{"formula": "PrHg3Te", "sg": "Cmcm", "xc": "r2SCAN", "formation energy [eV per atom]": -0.70}
{"formula": "CaAu₅Al(110) slab", "sg": "I4̄m2, no. 119", "xc": "r2SCAN", "surface energy γ [J m⁻²]": 0.83}
{"formula": "InGaF₄(001) slab", "sg": "Cc, no. 9", "xc": "r2SCAN", "surface energy γ [J m⁻²]": 0.39}
{"formula": "Co₈Al(301) slab", "sg": "I4/mmm, no. 139", "xc": "r2SCAN", "r²SCAN ΔE_ads(F) [eV]": -1.11}
{"formula": "La₃CTe(110) slab", "sg": "Pm3̄m, no. 221", "xc": "r²SCAN+rVV10", "surface energy γ [J m⁻²]": 0.75}
{"formula": "calcite-type indium borate", "case": "start: r²SCAN", "xc": "GW (G0W0 from r²SCAN)", "calculated bandgap [eV]": 5.56, "experiment": "band gap 5.4 eV (powder)"}
{"formula": "ScTi₂Ru₃", "sg": "Cmmm, no. 65", "xc": "r2SCAN", "crystallographic density D_x [g/cm³]": 8.19, "formation energy ΔE_cp relative to the most competing phases [meV/atom]": 11, "cohesive energy of the solid [eV per atom]": 6.14, "electronic DOS g(E_F) [per eV per atom]": 0.29}
{"formula": "Sr₃Pt₂O₇", "sg": "Cmc2₁, no. 36", "case": "elements: metals", "xc": "r2SCAN", "E_form of the lowest-energy stoichiometric antisite pair [eV]": 3.82}
{"formula": "Tl₂LaCl₅(101) slab", "sg": "Pnma, no. 62", "xc": "r²SCAN+rVV10", "surface energy γ [J m⁻²]": 0.26}
{"formula": "HfNi₃(101̄3) slab", "sg": "P6₃/mmc, no. 194", "case": "spin polarisation off", "xc": "r2SCAN", "surface energy γ [J m⁻²]": 2.56}
{"formula": "Ge₁₅As₈Te₄", "sg": "Pm3̄n, no. 223", "xc": "r²SCAN+rVV10", "formation energy [eV per atom]": 0.03}
{"formula": "HfBe₂C₂", "sg": "P3̄m1, no. 164", "xc": "r2SCAN", "formation energy [eV per atom]": -0.55}